Calculated properties

DFT (PBE) gives CaGaGeH (P3m1) a V/N of 18 Å³/atom. In experiments on it, the volume is 17.90 Å³/atom (diffraction).
DFT (r2SCAN) predicts that HfZrTi$_4$N$_6$ (C2/m, #12) (+0.8% uniaxial strain along [001]) has a V/N of 10 Å³/atom.
DFT (r2SCAN) gives PbSnSTe (Pmm2, #25) (-1% biaxial strain in the (001) plane) a V/N of 31 Å³/atom.
Tersoff (force field) predicts that ordered Ge$_{0.75}$Si$_{0.25}$ (P$\bar{4}$m2, #115) has a V/N of 22 Å³/atom.
DFT (PBE) gives Ca$_2$CrO$_4$ (I4/mmm, #139) (-1.5% biaxial strain in the (001) plane) a V/N of 12 Å³/atom.
DFT (PBE) predicts that LaCu$_2$Ge$_2$ (I4/mmm, #139) has a V/N of 19 Å³/atom.
PET-OMat-S (machine-learned potential) predicts that RuCo$_2$Ni (P4/mmm, #123) (remark: not the ground state) has a V/N of 12 Å³/atom.
DFT (PBEsol) predicts that Rb2CuCl4 (Cmce) (-1% biaxial strain in the (001) plane) has a V/N of 27 Å³/atom. Experimentally, unstrained Rb2CuCl4 (Cmce) has a volume of 28.70 Å³/atom (diffraction).
rigid-ion Morse (force field) predicts that ZrSi$_2$O$_6$ (C222, #21) has a V/N of 18 Å³/atom.
DFT (LDA) gives ordered W$_{0.5}$Mo$_{0.5}$NI (P$\bar{6}$m2, #187) (at 5 GPa) a V/N of 15 Å³/atom.
DFT (LDA) gives Li$_3$PS$_2$Se$_2$ (P2$_1$, #4) a V/N of 20 Å³/atom.
DFT (PBEsol) predicts that HfGe2Si3N8 (Cm) has a V/N of 10 Å³/atom.
DFT (PBEsol) predicts that GaAl$_2$Sb$_3$ (Imm2, #44) has a V/N of 29 Å³/atom.
r2SCAN+D4 predicts that hexagonal La2O3 (P-3m1) has a V/N of 16 Å³/atom. In experiments on La2O3 (Ia-3), the volume is 18.62 Å³/atom (diffraction).
DFT (PBE) predicts that Mg5In (P-62m) (+0.8% biaxial strain in the (0001) plane) has a V/N of 23 Å³/atom.
MACE-MPA-0 (machine-learned potential) gives Ca$_2$BiNbO$_6$ (I4/m, #87) a V/N of 15 Å³/atom.